First-principles data

Q: What does rev-vdW-DF2 give for ScGe2SbS5 (P3m1) (-2% biaxial strain in the (0001) plane)?
A: The unit cell dimension a is 3.732 Å, the cell parameter along the c axis is 15.52 Å, the calculated density is 4.189 g/cc, the mean NN distance is 2.607 Å, the shortest center-to-vertex distance in the S coordination polyhedron is 2.496 Å and the longest S–neighbour distance in the first coordination sphere is 2.925 Å.

Task: estimate the GGA-PBEsol result for tetragonal CrN (I4/mmm) ((100) in-plane biaxial strain of -1.2%).
Answer: volume 8.3 A^3/atom
In experiments on unstrained CrN (Fm-3m), the volume is 8.92 Å³/atom (diffraction).

Q: What does GGA-PBEsol give for monoclinic ordered Sn$_{0.25}$Si$_{0.75}$O$_2$ (P2/m) ((001) in-plane biaxial strain of -0.8%)?
A: The electron effective mass is 0.43 mₑ.

Q: What does PBE+D3(BJ) give for wurtzite HgSe?
A: The volume is 29.6 A^3/atom.
As measured, HgSe (F-43m) has a volume of 27.98 Å³/atom (diffraction).

Q: What does HSE give for rhombohedral AlO$_4$ScZn (R3m) (ε$_{biax}$ = -3.6% in the (0001) plane, all other strains zero)?
A: The calculated bandgap energy is 5.38 eV.

Q: What does GGA-PBE give for La2YAl3O9 (Cmmm) (+3% biaxial strain in the (001) plane)?
A: The calculated E$_g$^dir is 3.117 eV.

Q: What does GGA-PBE give for Sn4SiGe3 (P3m1) (-1.5% biaxial strain in the (0001) plane)?
A: The volume is 28.9 A^3/atom.

Task: estimate the GGA-PBEsol result for monoclinic Ag$_4$Cu$_5$SbSn$_2$ (Cm) ((001) in-plane biaxial strain of -3%).
Answer: density of states N(E) averaged over approximately E$_F$ ± 0.4 eV 0.294 states/eV per atom, strain energy per atom 11.26 meV/atom and half-trace of the in-plane stress tensor (compression negative) -3.588 GPa

Task: estimate the EAM (force field) result for tetragonal CoFePd$_2$ (P4/mmm).
Answer: c$_{44}$ 91.19 GPa, isotropic Poisson ratio (VRH) 0.357, aggregate compressional wave velocity V$_P$ 5.082 km/s, polycrystalline transverse sound velocity 2.397 km/s and Debye temperature from elastic constants 339.2 K

Q: What does r²SCAN give for orthorhombic Al$_2$AsGa$_4$P$_5$ (Pmm2) (-1% strain applied along the [010] axis)?
A: The calculated E$_g$^dir is 1.792 eV.

Q: What does r²SCAN give for rhombohedral Cl$_6$Cs$_2$InLi (R$\bar{3}$m) ((0001) in-plane biaxial strain of -0.8%)?
A: The out-of-plane strain ε$_⊥$ for the (0001) orientation is 0.356 %.

Task: estimate the LDA result for trigonal CdPbTe$_2$ (P3m1).
Answer: electron effective mass 0.29 mₑ